Computed values

AlSb (F-43m) by AFQMC → B0 61 GPa [expt.: bulk modulus 59.2 GPa]
Al₂As₃Ga₄P₃ (P-4m2) by DFT (PBEsol) → B0 78 GPa
Bi₂Pd (Fm-3m) by DFT (r2SCAN) → B0 82 GPa
NaSe₂Tl (P-6m2) by DFT (PBEsol) → B0 28 GPa
GeVW (I4mm) by SevenNet-l3i5 (machine-learned potential) → B0 172 GPa
B₄CaSc (P6/mmm) by hybrid DFT (HSE06) → B0 159 GPa
AuCuNNi₂ (P4/mmm) by SG4 → B0 221 GPa
SrPtSO6 (P312) by MACE-MPA-0 (machine-learned potential) → B0 113 GPa
AlAu₂Zn (P4/mmm) by DFT (PBEsol) → B0 140 GPa
Pb2Zn2STe2Se (Pm) by DFT (PBEsol) → B0 36 GPa
CdCsKO₂ (C2/m) by MACE-MPA-0 (machine-learned potential) → B0 24 GPa
CdPb₂Se₃ (P-3m1) by DFT (PBEsol) → B0 59 GPa
aluminum niobate (AlNbO₄) (F-43m) by DFT (PBEsol) → B0 95 GPa
Ag₂S₂Sr (P-3m1) by vdW-DF3-opt1 → B0 66 GPa
Sc2Zr2FeRuCo2 (I4mm) by HISS → B0 156 GPa
AuNi₂Pb (P4/mmm) by SevenNet-0 (machine-learned potential) → B0 123 GPa
CN₃Ti₃V (Pmm2) by DFT (PBEsol) → B0 302 GPa
AgCu₂Ru (Pmm2) by PET-OMAD-S (machine-learned potential) → B0 176 GPa
Zr3PtAl3Ge2 (P-62m) by DFT (PBEsol) → B0 135 GPa
BaCaSnF8 (Cm) by PET-MAD-S 1.6 (machine-learned potential) → B0 55 GPa
Ag2AuTlTiS4 (P-42m) by DFT (PBEsol) → B0 47 GPa
ordered AlSe₀.₅S₀.₅ (R3m) by PET-MAD-S 1.6+D3(BJ) (machine-learned potential) → B0 23 GPa
ordered Hg₀.₄Zn₀.₆Se₀.₄Te₀.₆ (R3m) by Stillinger-Weber (force field) → B0 54 GPa
ordered BiClI₁.₅Br₀.₅ (P1) by HSE06+D3(BJ) → B0 12 GPa
Nb2Ru3Al (Cmmm) by SevenNet-l3i5 (machine-learned potential) (remark: doubtful: it relaxed to a cell whose proportions differ from the given one's by over 8%) → B0 238 GPa
Rh2ZnGe (P4/mmm) by hybrid DFT (HSE06) → B0 198 GPa
YVO4 (Cmcm) by DFT (PBEsol) → B0 70 GPa [expt.: YVO4 (I41/amd): bulk modulus 130 GPa (powder, high-pressure X-ray diffraction in nitrogen)]
As₄Ba₂Co₃Ir (C222) by DFT (PBEsol) (remark: doubtful: it relaxed to a cell whose proportions differ from the given one's by over 8%) → B0 85 GPa
ordered ReS₁.₂₅Se₀.₇₅ (P3m1) by HSE06+D3(BJ) → B0 45 GPa
CuSSb (Pmn2₁) by MACE-MPA-0 (machine-learned potential) → B0 69 GPa
HTaTe₂ (R3m) by MACE-MPA-0+D3(BJ) (machine-learned potential) → B0 56 GPa
Ba₂Mg₆N₆Sr (P-31m) by DFT (PBEsol) → B0 94 GPa